Simulation summary

CsTe4TlY2 (P-6m2) by SG4 -> average volume per atom 35.1 Å^3/atom
SnTe (Pnma), +2.4% biaxial strain in the (100) plane by r2SCAN+rVV10 -> average volume per atom 33.7 Å^3/atom; vs measured: unstrained SnTe (Fm-3m): volume 31.11 Å³/atom (diffraction)
AsCa2PPbSn (P4mm) by GGA-PBEsol -> average volume per atom 26.5 Å^3/atom
CrMo11 (Cmmm) by GGA-PBEsol -> average volume per atom 15.0 Å^3/atom
Zr3W2 (I4/mmm), +0.8% uniaxial strain along [001] by r²SCAN -> average volume per atom 19.8 Å^3/atom
Bi2GeO5 (Cmc2_1) by GGA-PBEsol -> average volume per atom 14.4 Å^3/atom; vs measured: volume 14.46 Å³/atom (diffraction)
AgTi (P4/mmm) by GGA-PBEsol -> average volume per atom 16.3 Å^3/atom; vs measured: volume 17.17 Å³/atom (diffraction)
PtNi3O6 (R3) by r²SCAN (remark: not the ground state) -> average volume per atom 9.7 Å^3/atom
Fe4PtPd3 (P4/mmm) by EAM (force field) -> average volume per atom 13.2 Å^3/atom
Al3Mg2Rh (R-3m) by HSE06 -> average volume per atom 16.7 Å^3/atom
Li2SSnTe2 (P3m1) by LDA -> average volume per atom 22.3 Å^3/atom
WY2 (I4/mmm), at 2 GPa by r²SCAN -> average volume per atom 25.6 Å^3/atom
Ag2Ba (P6/mmm) by HSE03 -> average volume per atom 30.6 Å^3/atom; vs measured: Ag2Ba (Imma): volume 28.16 Å³/atom (diffraction)
W3CrO12 (I4mm) by GGA-PBEsol -> average volume per atom 13.6 Å^3/atom
Ir3Ru3W2 (P-3m1) by HSE06 -> average volume per atom 14.0 Å^3/atom
Ge2Si7Sn3 (Cm), -1.2% uniaxial strain along [001] by PET-OMat-S (machine-learned potential) -> average volume per atom 24.1 Å^3/atom
La7O12Y (Pm), at 6 GPa by GGA-PBEsol -> average volume per atom 14.4 Å^3/atom
Sb2ZnZr6 (P-62m) by r²SCAN -> average volume per atom 22.0 Å^3/atom
Co3Si (Pm-3m), spins ferromagnetic by GGA-PBEsol -> average volume per atom 10.1 Å^3/atom
AlIn2Sb3 (I4/mmm), +1.5% uniaxial strain along [110] by r²SCAN -> average volume per atom 26.9 Å^3/atom
B3Hf2Nb2 (C2/m) by r²SCAN -> average volume per atom 14.7 Å^3/atom
Nb8Re (I4/mmm), at 16 GPa by GAM -> average volume per atom 16.5 Å^3/atom
EuGe3 (P63/mmc) by r²SCAN -> average volume per atom 21.5 Å^3/atom
Ag3La4Pd (Pmm2), -0.75% biaxial strain in the (001) plane by SevenNet-l3i5 (machine-learned potential) -> average volume per atom 28.1 Å^3/atom